Computed values

Within LAK, AgInW2O8 (space group P2/c) (-0.8% biaxial strain in the (001) plane) is found to have a calculated smallest direct gap of 2.345 eV. In the lab, AgInW2O8 (P2/c) shows a band gap of 3.12 eV (nanostructure, UV-vis diffuse reflectance). Nb2Pd3Se8 (space group Pbam, no. 55) ((001) in-plane biaxial strain of +2%) was studied in PET-MAD-S 1.6 (machine-learned potential), where its volume equals 25 Å³ per atom. Within HSE06@PBE, AlBN2 (space group Pmc21) (+2% uniaxial strain along [100]) is found to have a calculated band gap of 5.7 eV. Within DFT-PBEsol, TiB12C2 (space group R-3m, no. 166) is found to have a density of states within about 0.4 eV of the Fermi level of 0.254 states/eV per atom. gamma-Si3N4 (space group Fd-3m, no. 227) ((001) in-plane biaxial strain of -0.75%) was studied in r2SCAN+D3(BJ), where its volume equals 8 Å³ per atom. In experiments on unstrained Si3N4 (P63/m), the volume is 10.39 Å³/atom (150 K, diffraction). Within SCAN, SnTiSi2O8 (space group P-4m2, no. 115) is found to have a mean electron mass of 1.09 electron masses. Within WC, Cu2Pt2Co (space group R3m, no. 160) (+3% [11-20] uniaxial strain) is found to have a net moment of 0.4 μB per atom. Within BLYP, NiCo2Si6 (space group I4/mmm, no. 139) (-2% [100] uniaxial strain) is found to have a density of states within about 0.2 eV of the Fermi level of 0.263 states/eV per atom. Within PBE0@PBE, Ga2PAs (space group Cm, no. 8) ((010) in-plane biaxial strain of +2.4%) is found to have a calculated smallest direct gap of 1.838 eV. When GaP0.5As0.5 (alloy, F-43m) is measured, the smallest direct gap is 2.04 eV (polycrystal, 1e+17 carriers per cm³, 300 K, electroreflectance). CO2 (space group P6222, no. 180) was studied in AM05 (remark: doubtful), where its hole mass (harmonic mean over directions) equals 1.781 m_e. Within DFT-r2SCAN, Cu4Co (space group P-1, no. 2) is found to have a net moment of 0.0 μB per atom. Within DFT-PBEsol, CSiO4 (space group P63) is found to have an energy of formation of -1.9 eV per atom. Within LAK, CrMoO6 (space group Amm2, no. 38) ((001) in-plane biaxial strain of -0.75%) is found to have a hole mass (harmonic mean over directions) of 1.523 m_e. Ca2BiTaO6 (space group P4/mmm) was studied in DFT-PBE, where its energy of formation equals -2.2 eV per atom. GeSi2C2 (space group R3m) was studied in rev-vdW-DF2, where its volume equals 13 Å³ per atom. Within revPBE, Pt4S5Se3 (space group Cm, no. 8) (remark: doubtful) is found to have a mean electron mass of 0.34 electron masses.